[PET-MAD-S 1.6 (machine-learned potential)] monoclinic ordered Sc0.5Al0.25Ga0.25N [Pm]: volume = 12.5 Å³ per atom
[SCAN+rVV10] monoclinic AgPdF4 [C2/m]: volume = 14.2 Å³ per atom
[PBEsol] orthorhombic BiIn2Se [Cmmm]: volume = 27.3 Å³ per atom
[MACE-MPA-0 (machine-learned potential)] tetragonal Ru2MnTi [P4/mmm]: volume = 14.0 Å³ per atom
[r2SCAN] orthorhombic ordered Mo0.5W0.5Co2Ni [Cmmm], (010)-plane biaxial strain: -1.2%: volume = 11.3 Å³ per atom
[PET-OMAD-S+D3(BJ) (machine-learned potential)] tetragonal InCuGeS4 [I-4]: volume = 20.7 Å³ per atom
[r2SCAN] VCo4Ga3 [Cmcm], at 2.5 GPa: volume = 11.5 Å³ per atom
[CHGNet 0.3.0+D3(BJ) (machine-learned potential)] monoclinic TiSrN2O8 [C2/c], (100)-plane biaxial strain: -2.4%: volume = 11.1 Å³ per atom
[PBEsol] rhombohedral Al3Ga4P6As [R3m]: volume = 20.6 Å³ per atom
[PBEsol] rhombohedral In2PtGeO6 [R3], +2.4% [0001] uniaxial strain: volume = 12.0 Å³ per atom
[r²SCAN+D3(BJ)] monoclinic CoTaTe2 [P21/c], under 6 GPa pressure: volume = 20.1 Å³ per atom; vs measured: CoTaTe2 (P21/c) at ambient pressure: volume = 22.21 Å³/atom (298 K, diffraction)
[MACE-MPA-0 (machine-learned potential)] cubic AlPtPdHf [F-43m]: volume = 16.6 Å³ per atom
[LDA] rhombohedral NiIrSi4 [R-3m]: volume = 14.0 Å³ per atom
[PBEsol] tetragonal ordered K0.5Na0.5AlGe [P4mm], under 4 GPa pressure: volume = 21.1 Å³ per atom
[HSE06] monoclinic CuFeBa2O4 [C2/m], under 4.5 GPa pressure: volume = 16.4 Å³ per atom
[PBEsol] cubic HgKF3 [Pm-3m]: volume = 18.5 Å³ per atom; vs measured: HgKF3 (Cmmm): volume = 17.15 Å³/atom (diffraction)